Computed values

AlVSe$_4$ [I$\bar{4}$], -2.4% biaxial strain parallel to (001) | PET-OMAD-S+D3(BJ) (machine-learned potential) | average volume per atom 23 A^3/atom
beta-P$_4$S$_5$, [100]–[010] shear strain: +3.6% | LAK (remark: doubtful) | hole effective mass (harmonic mean over directions) 1.512 m_0
HgCuSTe [P3m1] | MACE-MPA-0 (machine-learned potential) (remark: without LO-TO splitting) | highest phonon wavenumber at q = 0 (without LO–TO splitting) 247 cm⁻¹
Bi$_2$WO$_6$ [Aea2], ε_[001] = -0.8%, uniaxial | GGA-PBEsol | average volume per atom 14 A^3/atom; vs observed: unstrained Bi2WO6 (Pca21): volume = 13.53 Å³/atom (296 K, diffraction)
TiGe [P63/mmc] | GGA-PBE (remark: doubtful) | average volume per atom 22 A^3/atom
calcium-ferrite-type CaCo$_2$O$_4$, ε_[100] = +1%, uniaxial | r²SCAN | longest Ca–X distance (X = first-shell neighbor) 2.454 Å | mean transverse strain ε$_{trans}$ -0.222 %
GaSe, freestanding sheet, +2.25% in-plane biaxial strain | r²SCAN | avg. NN distance r$_{NN}$ 2.466 Å | vertical distance between the top and bottom atoms 4.681 Å | d$_{min}$(Ga–first shell) 2.443 Å | longest Ga–X distance (X = first-shell neighbor) 2.490 Å
fcc In | GGA-PBE | density 7.019 g/cc | avg. NN distance r$_{NN}$ 3.374 Å | lattice constant a 4.772 Å | mean In-site bond distance (CN = 12) 3.374 Å; vs observed: In (face-centred tetragonal, I4/mmm): density = 7.3 g/cm³ (293 K)
Sn$_3$PO$_4$F$_3$ [R3], +1% biaxial strain parallel to (0001) | DFT-LDA | calculated min. direct gap 3.743 eV; vs observed: Sn3PO4F3 (R3): optical gap = 4.31 eV (at room temperature, by diffuse reflectance, on a powder)
galena (PbS), ε_[111] = +2.4%, uniaxial | GGA-PBE | average volume per atom 27 A^3/atom; vs observed: unstrained PbS (Fm-3m): volume = 25.98 Å³/atom (200 K, diffraction)
O3-NaCoO$_2$ [R$\bar{3}$m], at 15 GPa | GW (G0W0 from PBE) | calculated bandgap 2.1 eV
TiTaW$_2$Mo$_4$ [R$\bar{3}$m], -1% biaxial strain parallel to (0001) | GGA-PBEsol | average volume per atom 15 A^3/atom
Pr$_2$O$_3$ [P$\bar{3}$m1] | SevenNet-0 (machine-learned potential) | average volume per atom 16 A^3/atom; vs observed: Pr2O3 (P321): volume = 15.40 Å³/atom (diffraction)
ordered MgS$_{0.4}$Se$_{0.6}$ [I$\bar{4}$m2] | r²SCAN (remark: doubtful) | hole effective mass (harmonic mean over directions) 0.669 m_0
ordered In$_2$Si$_{0.5}$Ge$_{1.5}$O$_7$ [R$\bar{3}$m] | PET-OMat-S (machine-learned potential) | average volume per atom 11 A^3/atom
ordered Ta$_{0.5}$Nb$_{0.5}$Ru$_3$ [P4/mmm] | GGA-PBE (remark: doubtful: it includes the strain energy of another functional's geometry) | ΔH$_f$ -0.1 eV/atom
NbW2Mo2 [Cm], +2.4% biaxial strain in the (001) plane | r²SCAN | average volume per atom 17 A^3/atom
Hf2Si2Ge3C [Fmm2] | rev-vdW-DF2 (remark: doubtful: it includes the strain energy of another functional's geometry) | ΔH$_f$ 0.2 eV/atom
ordered In$_{0.5}$Ga$_{0.5}$As [P3m1] | GGA-PBEsol | ΔH$_f$ -0.2 eV/atom
CdZnGe2O6 [R3] | MACE-MPA-0 (machine-learned potential) | elastic stiffness constant C$_{44}$ 18.54 GPa | ν$_H$ 0.307 | v$_L$ (polycrystal) 4.960 km s⁻¹ | transverse sound velocity v$_t$ of the polycrystalline aggregate 2.618 km s⁻¹ | Debye temperature from elastic constants 390.2 K
Sr2CaMoO6 [Fm-3m] | r²SCAN | average electron effective mass 0.90 m_0
ordered Ga$_{0.75}$Al$_{0.125}$In$_{0.125}$P [Pm] | GGA-PBE | average volume per atom 22 A^3/atom
PrNi6Sn4Si2 [P6/mmm] | GGA-PBE | average volume per atom 16 A^3/atom
InF$_3$ [Pm$\bar{3}$m] | GGA-PBE (remark: without LO-TO splitting) | highest phonon wavenumber at q = 0 (without LO–TO splitting) 516 cm⁻¹